Computed values

We ran DFT-PBE on Ga8P5As3 [Pm] (+0.5% biaxial strain in the (100) plane) and found that its computed band-gap energy is 0.9 eV.

We ran HSE06@PBE on Al1 Ga1 N2 [No. 156] (+0.5% biaxial strain in the (0001) plane) and found that its computed band-gap energy is 4.2 eV.

We ran DFT-PBEsol on PdPtZn2 [P4/mmm] and found that its computed band-gap energy is 0.0 eV.

When S1 Se1 W1 [No. 160] (-0.75% biaxial strain in the (0001) plane) is calculated with DFT-PBE, the computed band-gap energy is 0.8 eV. Measurements on S1 Se1 W1 (R3m) find an optical gap of 1.84 eV (film, 1 layer, photoluminescence band centre).

When Ba1 Ca1 O6 Zr2 [No. 121] (on the lattice of SrCaZr2O6) is calculated with WC, the computed band-gap energy is 3.7 eV.

We ran DFT-PBE on Al1 As1 Ga1 Sb1 [No. 156] and found that its computed band-gap energy is 0.4 eV.

We ran DFT-PBEsol on Bi1 O6 Pb2 Sc1 [No. 225] and found that its computed band-gap energy is 1.8 eV.

When Cu1 O2 Sn1 [No. 99] (-1% biaxial strain in the (001) plane) is calculated with rev-vdW-DF2, the computed band-gap energy is 0.0 eV.

We ran DFT-PBEsol on Mg2 O3 Zn1 [No. 139] (+0.75% biaxial strain in the (001) plane) and found that its computed band-gap energy is 2.3 eV.

When Bi1 P1 Si1 Zn1 [No. 160] is calculated with AM05, the computed band-gap energy is 0.0 eV.

When Ge1 Pt4 Si3 [No. 36] (+1% biaxial strain in the (001) plane, other dimensions held) is calculated with TPSS, the computed band-gap energy is 0.0 eV.

When dilithium oxide [No. 224] is calculated with DFT-r2SCAN, the computed band-gap energy is 3.3 eV. Measurements on Li2O (Fm-3m) find a band gap of 8.0 eV (single crystal).

We ran DFT-PBEsol on rock-salt barium monosulfide (+2% uniaxial strain along [001], other dimensions held) and found that its computed band-gap energy is 2.0 eV. When unstrained BaS (Fm-3m) is measured, the band gap is 4.0 eV.

When TlCl [Cmcm] (-0.5% biaxial strain in the (100) plane) is calculated with HSE06@PBE, the computed band-gap energy is 2.9 eV. In experiments on unstrained TlCl (Pm-3m), the band gap is 3.2 eV (single crystal, luminescence excitation spectra).

When orthorhombic germanium(II) sulfide (-1% uniaxial strain along [010]) is calculated with HSE06@PBE, the computed band-gap energy is 1.6 eV. Experimentally, unstrained GeS (Pnma) has a band gap of 1.6 eV.

When YSc2InN4 [Pmm2] (+1% biaxial strain in the (001) plane) is calculated with DFT-HSE06, the computed band-gap energy is 1.8 eV.